Computed values

Compound  Symmetry  Case  Method  Remark  Result  observed
Y-Pt-Au-Zn compound Y3Pt2AuZn3  No. 189  (10-10) surface plane, 6.3 Å thin film  PBEsol  -  specific surface energy 1.58 J m-2  -
wurtzite zinc telluride  No. 186  chromium substituting for zinc, site fraction 1/18  r2SCAN+rVV10  -  total spin moment per cell 4 μ_B; largest atomic spin magnetic moment 3.813 μ_B  -
LaNi6Cu6  C2/m  neutral Cu vacancy (site 3 of 3), 26-atom cell, from the pure elements  PBEsol  -  formation enthalpy 1.20 eV  -
Ba4Si3GeN8  P-4  -  PBEsol  -  onset energy of strong light absorption (abs. coeff. 10/μm) 3.061 eV; reflectance (589 nm) 21.51 %; refractive index at a wavelength of 589 nm 2.730; extinction coefficient at 589 nm 0.000; refractive index at a wavelength of 193 nm 2.376; extinction coefficient at 193 nm 1.622  -
Y-Ag-Cu compound YAgCu  No. 107  scandium substituting for yttrium, site fraction 1/9  PBEsol  -  substitutional energy 0.01 eV  -
LiAlSe2 (lithium aluminum diselenide)  No. 33  (010) surface plane, 12.4 Å thin film  HSE06  -  specific surface energy 0.47 J m-2  -
Ti-Ta-Nb compound Ti2TaNb3  No. 2  (100) surface plane, 10.4 Å thin film  r2SCAN+D3(BJ)-ATM  -  electronic DOS in a window of about ±0.2 eV centered on the Fermi energy 1.287 states/eV per atom  -
BaZnO2  P3121  -  PBEsol  -  single-crystal elastic constant C33 130.6 GPa; single-crystal elastic constant C44 39.94 GPa; polycrystalline Poisson's ratio ν (Hill average) 0.336; longitudinal sound speed in the polycrystalline material 4.848 km s⁻¹; v_t (polycrystal) 2.413 km s⁻¹; Θ_D (elastic) 316.9 K  -
Zr6NO2  Pnnm  -  PBEsol  -  calculated band gap 0.00 eV  -
Y-Ru-Ni compound Y2RuNi  No. 123  -  HSE06  -  electronic DOS in a window of about ±0.4 eV centered on the Fermi energy 0.334 states/eV per atom  -
francium ruthenium fluoride FrRuF6  No. 166  (11-20) surface plane, 12.2 Å thin film  HSE06  -  calculated band gap 3.59 eV  -
strontium silver phosphide SrAgP  No. 194  cesium substituting for strontium, site fraction 1/18  PBEsol  doubtful  substitutional energy 2.11 eV  -
hafnium zirconium vanadium sulfide HfZrVS6  No. 146  neutral vanadium-site vacancy, supercell size: 36 atoms  r²SCAN  -  electronic DOS in a window of about ±0.4 eV centered on the Fermi energy 0.304 states/eV per atom; spin polarization near E_F -11.50 %; total spin moment per cell 0.679 μ_B; largest atomic spin magnetic moment 0.206 μ_B  -
Pb2SSe  No. 129  -  RS-DDH  -  calculated widest band gap in the vicinity of the Fermi level 0.652 eV; calculated energy gap between occupied and unoccupied states 0.652 eV  PbS0.5Se0.5 (alloy, Fm-3m): band gap = 0.33 eV (300 K)
potassium iron oxide KFeO3  No. 166  -  r²SCAN  -  electronic DOS in a window of about ±0.4 eV centered on the Fermi energy 0.371 states/eV per atom  -
sodium silver gallium selenide NaAgGa2Se4  No. 82  -  r²SCAN  -  v_t (polycrystal) 1.622 km s⁻¹; Θ_D (elastic) 184.4 K  -